Calculated properties

## tetragonal calcium iron ruthenium boride Ca₂FeRuB₂ (P4̄m2)
r²SCAN+rVV10 results
largest atomic magnetic moment: 1.98 μ_B
μ_0M_s: 0.21 T
absolute spin polarisation at the Fermi level: 51 %
lowest energy among non-FM spin configurations, referenced to FM: 10 meV per magnetic atom

## tetragonal lithium osmium tungsten oxide LiOsWO₆ (P4₂nm)
r²SCAN+rVV10 results
largest atomic magnetic moment: 1.16 μ_B
μ_0M_s: 0.00 T
lowest energy among non-FM spin configurations, referenced to FM: -137 meV per magnetic atom

## tetragonal lithium manganese rhodium phosphide Li₃Mn₂RhP₃ (P4/nmm)
r²SCAN results
largest atomic magnetic moment: 3.81 μ_B
μ_0M_s: 0.00 T
absolute spin polarisation at the Fermi level: 0.0 %
lowest energy among non-FM spin configurations, referenced to FM: -533 meV per magnetic atom

## orthorhombic sodium iron selenide NaFeSe₂ (Pna2₁)
r²SCAN+rVV10 results
largest atomic magnetic moment: 3.46 μ_B
μ_0M_s: 0.00 T
lowest energy among non-FM spin configurations, referenced to FM: -436.6 meV per magnetic atom

## orthorhombic lithium manganese ruthenium arsenide LiMnRuAs (Cmme)
r²SCAN results
largest atomic magnetic moment: 3.79 μ_B
μ_0M_s: 0.69 T
absolute spin polarisation at the Fermi level: 30 %
lowest energy among non-FM spin configurations, referenced to FM: 21 meV per magnetic atom

## monoclinic strontium iron scandium oxide SrFeScO₄ (P2₁/m)
r²SCAN+U+rVV10 results
largest atomic magnetic moment: 3.99 μ_B
μ_0M_s: 0.00 T
lowest energy among non-FM spin configurations, referenced to FM: -5.3 meV per magnetic atom

## CuMn2O4 (Imma)
r²SCAN+rVV10 results
largest atomic magnetic moment: 3.82 μ_B
μ_0M_s: 1.11 T
lowest energy among non-FM spin configurations, referenced to FM: 6 meV per magnetic atom

## tetragonal LuU₂SbO₄ (P4/mmm)
r²SCAN results
largest atomic magnetic moment: 1.52 μ_B
μ_0M_s: 0.00 T
lowest energy among non-FM spin configurations, referenced to FM: -8 meV per magnetic atom

## orthorhombic iron sulfide FeS (Pnnm)
r²SCAN results
largest atomic magnetic moment: 3.09 μ_B
μ_0M_s: 0.00 T
absolute spin polarisation at the Fermi level: 0.0 %
lowest energy among non-FM spin configurations, referenced to FM: -199 meV per magnetic atom
observed: FeS (hexagonal): ordered moment = 4 μB (for Fe, neutron diffraction)

## trigonal thorium uranium oxide Th₂UO₆ (P3̄m1)
r²SCAN+U results
remark: the magnetic order is undecided
largest atomic magnetic moment: 1.74 μ_B
μ_0M_s: 0.18 T
lowest energy among non-FM spin configurations, referenced to FM: 0.0 meV per magnetic atom

## tetragonal thallium gadolinium indium telluride Tl₂GdInTe₄ (I4̄2m)
r²SCAN+rVV10 results
remark: the magnetic order is undecided
largest atomic magnetic moment: 7.05 μ_B
μ_0M_s: 0.31 T
lowest energy among non-FM spin configurations, referenced to FM: 0.0 meV per magnetic atom

## orthorhombic potassium manganese bromide KMnBr₃ (Pnma)
r²SCAN+U+rVV10 results
largest atomic magnetic moment: 4.54 μ_B
μ_0M_s: 0.00 T
lowest energy among non-FM spin configurations, referenced to FM: -26 meV per magnetic atom

## monoclinic sodium nickel oxide Na₃Ni₄O₈ (P2/m)
r²SCAN+U results
remark: the magnetic order is undecided
largest atomic magnetic moment: 0.99 μ_B
μ_0M_s: 0.08 T
absolute spin polarisation at the Fermi level: 99 %
lowest energy among non-FM spin configurations, referenced to FM: -3 meV per magnetic atom

## orthorhombic potassium iron selenide K₂Fe₃Se₄ (Ibam)
r²SCAN results
largest atomic magnetic moment: 3.25 μ_B
μ_0M_s: 0.00 T
lowest energy among non-FM spin configurations, referenced to FM: -117 meV per magnetic atom
observed: KFe1.5Se2 (alloy, 122 structure, rhombic Fe-vacancy order): ordered moment = 2.8 μB (for Fe, approximate; stripe order, phase in semiconducting K0.85Fe1.54Se2, neutron scattering)

## UNi4B2 (P42/mnm)
r²SCAN results
largest atomic magnetic moment: 1.18 μ_B
μ_0M_s: 0.26 T
absolute spin polarisation at the Fermi level: 10 %
lowest energy among non-FM spin configurations, referenced to FM: 11 meV per magnetic atom

## monoclinic LaBiFeAuO₆ (Pc)
r²SCAN+U results
largest atomic magnetic moment: 3.93 μ_B
μ_0M_s: 0.00 T
lowest energy among non-FM spin configurations, referenced to FM: -11.9 meV per magnetic atom

## hexagonal U₅Ge₃C (P6₃/mcm)
r²SCAN results
remark: the magnetic order is undecided
largest atomic magnetic moment: 2.60 μ_B
μ_0M_s: 0.83 T
absolute spin polarisation at the Fermi level: 83 %
lowest energy among non-FM spin configurations, referenced to FM: 3 meV per magnetic atom

## KNa3FeO3 (Cmc21)
r²SCAN results
largest atomic magnetic moment: 3.13 μ_B
μ_0M_s: 0.00 T
lowest energy among non-FM spin configurations, referenced to FM: -22 meV per magnetic atom

## cubic lithium iron ruthenium oxide Li₂Fe₃RuO₈ (P4₃32)
r²SCAN+U results
remark: the magnetic order is undecided
largest atomic magnetic moment: 3.95 μ_B
μ_0M_s: 0.93 T
lowest energy among non-FM spin configurations, referenced to FM: -58 meV per magnetic atom

## Co2Fe3Cl14 (P1)
r²SCAN+rVV10 results
remark: the magnetic order is undecided
largest atomic magnetic moment: 3.93 μ_B
μ_0M_s: 0.00 T
lowest energy among non-FM spin configurations, referenced to FM: -28 meV per magnetic atom

## tetragonal gold iridium oxide Au₄IrO₄ (I4/m)
r²SCAN results
largest atomic magnetic moment: 0.94 μ_B
μ_0M_s: 0.00 T
absolute spin polarisation at the Fermi level: 0.0 %
lowest energy among non-FM spin configurations, referenced to FM: -71.6 meV per magnetic atom

## tetragonal thallium manganese selenide Tl₂MnSe₄ (I4̄)
r²SCAN results
largest atomic magnetic moment: 4.24 μ_B
μ_0M_s: 0.00 T
lowest energy among non-FM spin configurations, referenced to FM: -23.2 meV per magnetic atom

## PbEuTi2O6 (Cmmm)
r²SCAN results
largest atomic magnetic moment: 6.62 μ_B
μ_0M_s: 0.00 T
absolute spin polarisation at the Fermi level: 0.0 %
lowest energy among non-FM spin configurations, referenced to FM: -1 meV per magnetic atom

## triclinic copper tungsten oxide CuWO₄ (P1̄)
PBE results
largest atomic magnetic moment: 0.56 μ_B
μ_0M_s: 0.00 T
lowest energy among non-FM spin configurations, referenced to FM: -40 meV per magnetic atom
observed: ordered moment = 0.67 μB (for Cu)